1. Ba3Mg2HgB3O9F3 (R3): PBE+D3 (remark: doubtful: the cell isn't fully relaxed) volume 14.7 Å³ per atom
2. defect chalcopyrite CdIn2Te4 (I-4): r2SCAN volume 36.4 Å³ per atom [observed: volume = 34.10 Å³/atom (diffraction)]
3. TiVS4 (P-3m1), -0.8% biaxial strain in the (0001) plane: LDA density of states within about 0.2 eV of the Fermi level 0.510 states/eV per atom, spin polarisation near the Fermi level 5.71 %, largest spin moment on one atom 0.439 μB
4. KH (Fm-3m): PET-OMAD-S (machine-learned potential) volume 22.0 Å³ per atom [observed: volume = 23.15 Å³/atom (diffraction)]
5. GeZn2O3 (Cm), on the lattice of CdZn2O3: RPBE theoretical band gap 1.05 eV
6. AsSbSeTe2, atomically thin sheet: RPBE+D3 electron affinity 4.10 eV
7. pyrite-type SnO2 (Pa-3), +2% biaxial strain in the (111) plane: rigid-ion Morse (force field) volume 11.4 Å³ per atom [observed: unstrained SnO2 (P42/mnm): volume = 11.92 Å³/atom (diffraction)]
8. YNbO4 (P-4m2): revPBE theoretical band gap 1.73 eV [observed: YNbO4 (C2/c): band gap = 4.1 eV (powder, absorption edge and luminescence excitation)]
9. ordered InSe0.625S0.375 (Cm): PET-OMat-S+D3(BJ) (machine-learned potential) (remark: without LO-TO splitting) top optical phonon 277 cm⁻¹
10. V4FeS8 (F-43m): PBEsol volume 16.3 Å³ per atom
11. Sn3S2Se4 (C2/m), C2/m order with 44% unlike pairs: PBE+D3(BJ) density 5.523 g/cm³, mean distance to the nearest neighbour 2.646 Å, lattice constant a 19.62 Å, lattice constant b 3.788 Å, lattice constant c 5.954 Å, β of the conventional cell 90.45 °
12. ordered AgGaSe0.5S1.5 (Cm), P1 order with 67% unlike pairs: LDA (remark: doubtful: it includes the strain energy of another functional's geometry) energy relative to the C2 order 30.10 meV/atom